Simulation summary

Formula & Symmetry & Case & Theory & Remark & Result & measured \\
\hline
Sc3VRu4 & P4/mmm, no. 123 & (110) surface plane, 8.8 Å thick film & DFT (r2SCAN) & - & near-Fermi-level density of states (DOS, window half-width ≈ 0.2 eV) 0.777 states/eV per atom & - \\
rhombohedral LaAlO3 & - & point defect Hf_Al, substituted fraction x = 1/8 & mBEEF & - & calculated widest band gap in the vicinity of the Fermi level 4.572 eV; calculated energy gap between occupied and unoccupied states 0.000 eV & undoped LaAlO3 (R-3c): band gap = 5.6 eV (single crystal, optical measurement) \\
chalcopyrite ZnSiAs2 & I-42d & Sn substituting for Si, 1 in 8 & hybrid DFT (HSE06) & - & calculated widest band gap in the vicinity of the Fermi level 1.792 eV; calculated energy gap between occupied and unoccupied states 1.792 eV & undoped ZnSiAs2 (I-42d): band gap = 1.74 eV \\
Zr6NO2 & Pnnm, no. 58 & (001) surface plane, 9.7 Å thick film & vdW-DF2 & doubtful: it includes the strain energy of another functional's geometry & γ_surf 1.54 J/m² & - \\
Y3AlC & Pm-3m & Hg substituting for Al, 1 in 8 & hybrid DFT (HSE06) & doubtful: it includes the strain energy of another functional's geometry & ΔE_sub 0.18 eV & - \\
MnSbS2Cl & Pnma, no. 62 & (010) surface plane, 3.8 Å thick film & hybrid DFT (HSE06) & not the ground state & calculated bandgap energy 3.06 eV & - \\
CdZn5S5Se & Cm, no. 8 & - & hybrid DFT (HSE06) & - & calculated widest band gap in the vicinity of the Fermi level 2.506 eV; calculated energy gap between occupied and unoccupied states 2.506 eV & - \\
Ta2NiS4 & P-3m1 & sheet, 1 layer & r2SCAN+rVV10 & doubtful: differences from other cells or methods may come from unequal k-meshes, smearings or other settings & maximum local spin moment 0.923 Bohr magnetons & - \\
Ag2In & Pnma & (010) surface, 8.4 Å film & r2SCAN+D4 & doubtful & near-Fermi-level density of states (DOS, window half-width ≈ 0.2 eV) 0.284 states/eV per atom & - \\
Sc4ZrCu & P4/mmm, no. 123 & point defect Zn_Cu, substituted fraction x = 1/4 & DFT (PBEsol) & - & near-Fermi-level density of states (DOS, window half-width ≈ 0.4 eV) 1.336 states/eV per atom & - \\
Cs2V5O13 & I4mm, no. 107 & neutral point defect v_O (site 3 of 4), 40 atoms/cell & HSE12s & - & calculated energy gap between occupied and unoccupied states 2.722 eV; total magnetization of the cell 4 Bohr magnetons; maximum local spin moment 1.376 Bohr magnetons & - \\
TiTa5 & P2_1/m, no. 11 & (100) surface plane, 10.7 Å thick film & DFT (PBEsol) & - & γ_surf 2.90 J/m² & - \\
La2Nb2O5S2 & I4/mmm, no. 139 & - & hybrid DFT (HSE06) & - & near-Fermi-level density of states (DOS, window half-width ≈ 0.4 eV) 0.294 states/eV per atom & - \\
Sr2Zn4In3Ge & C222 & - & DFT (r2SCAN) & - & near-Fermi-level density of states (DOS, window half-width ≈ 0.4 eV) 0.339 states/eV per atom & - \\
Sr2SnO4 & P4_2/ncm, no. 138 & point defect Re_Sr, substituted fraction x = 1/8 & DFT (PBEsol) & doubtful: the moment doesn't fit the electron count, so bands are partly filled on this k-mesh & total magnetization of the cell 1.125 Bohr magnetons; maximum local spin moment 0.832 Bohr magnetons & - \\
La2Ni2Zn & Immm & - & DFT (r2SCAN) & - & near-Fermi-level density of states (DOS, window half-width ≈ 0.4 eV) 0.750 states/eV per atom & - \\